DFT results

ordered Hg₀.₂₅Mg₀.₇₅S₀.₅Se₀.₅ (112̄0) [P3m1, trigonal], 10.4 Å film
functional: PBEsol
electron affinity: 4.14 eV

In₅AlN₆ [P3m1, trigonal], Si-for-In substitution (site 1 of 5), 1 in 15
functional: LDA
remark: doubtful: it includes the strain energy of another functional's geometry
substitution energy: -2.51 eV

BiSbSe₂Te, two-dimensional structure
functional: HSE06@PBE
electron affinity: 4.45 eV

beta-AlF₃, neutral F vacancy (site 1 of 4), 24-atom cell, F-rich
functional: SevenNet-0 (machine-learned potential)
formation energy: 5.95 eV

YPbPS, (110) slab, about 12 Å thick (on the ordered crystal's own axes), with Sc for the outermost Y
functional: PBE
mean distance to the nearest neighbour: 2.744 Å
height between the outermost atoms: 8.836 Å
distance from a replaced site to the nearest atom of the rest of the film: 2.531 Å

TlInP₂ (112̄0) [R3m, rhombohedral], 10.7 Å film
functional: PBE
ionization energy: 5.05 eV

WMoC [P2₁2₁2, orthorhombic], neutral W vacancy, 24-atom cell, from the pure elements
functional: PET-MAD-S 1.6 (machine-learned potential)
formation energy: 2.30 eV

BiSi₂NbO₈ [I4̄m2, tetragonal]
functional: MACE-MPA-0 (machine-learned potential)
elastic constant C44: 56.57 GPa

HfSTe [P6₃mc, hexagonal], two-dimensional structure, 3 layers
functional: r²SCAN
remark: doubtful
electron affinity: 5.35 eV

Si4Ge3C [P3m1]
functional: LDA
formation energy: 0.28 eV per atom

4H-GaSe
functional: revPBE+D3(BJ)
hole mass (harmonic mean over directions): 0.272 m_e
experiment: GaSe (P63mc): hole mass = 2.16 m_e (film, 1 layer, in the basal plane, room-temperature ARPES)

RuCoNi [P2₁/m, monoclinic]
functional: PBE
computed band gap: 0.00 eV

ordered TaW₀.₅Mo₀.₅ [Immm, orthorhombic]
functional: EAM (force field)
volume: 16.7 Å³ per atom

Al₃BiAsSb (112̄0) [P3m1, trigonal], 8.6 Å film
functional: r²SCAN
surface energy: 0.55 J/m²

Sn4SiGe3O16 [Pmm2]
functional: LDA
remark: doubtful: it includes the strain energy of another functional's geometry
energy of mixing from SnGeO4 and SnSiO4 in the I41md structure: 4.827 meV/atom

L10 NiFe (110) [P4/mmm, tetragonal], 3.5 Å film
functional: PBEsol
work function: 4.76 eV

Ga3P2As [I-4m2], (100) surface, 3.9 Å film
functional: PBE
electron affinity: 3.54 eV

AlSb (110), 11.0 Å film
functional: LDA
ionization energy: 5.01 eV
experiment: ionisation energy = 5.22 eV (single crystal, (110) face, 2e+17 carriers per cm³, 300 K, p-type, photoemission threshold)

NiRu₃Si₈ [Pm3̄m, cubic]
functional: PET-OMat-S (machine-learned potential)
formation energy: -0.32 eV per atom

1T-RhTe₂ [P3̄m1, trigonal]
functional: PBEsol
remark: doubtful
formation energy: -0.41 eV per atom

Sn₂Ge₃Si₇ [P3m1, trigonal], neutral Ge vacancy (site 2 of 3), 36-atom cell
functional: PBEsol
density of states within about 0.4 eV of the Fermi level: 0.213 states/eV per atom

FeCoSi4 [R-3m]
functional: PBEsol
volume: 12.6 Å³ per atom

LaAgO2 [P63/mmc], (11-20) surface, 5.8 Å film
functional: PBE
surface energy: 0.69 J/m²

TiNiSi2 [Pmn21], (100) surface, 3.8 Å film
functional: SevenNet-l3i5 (machine-learned potential)
surface energy: 1.34 J/m²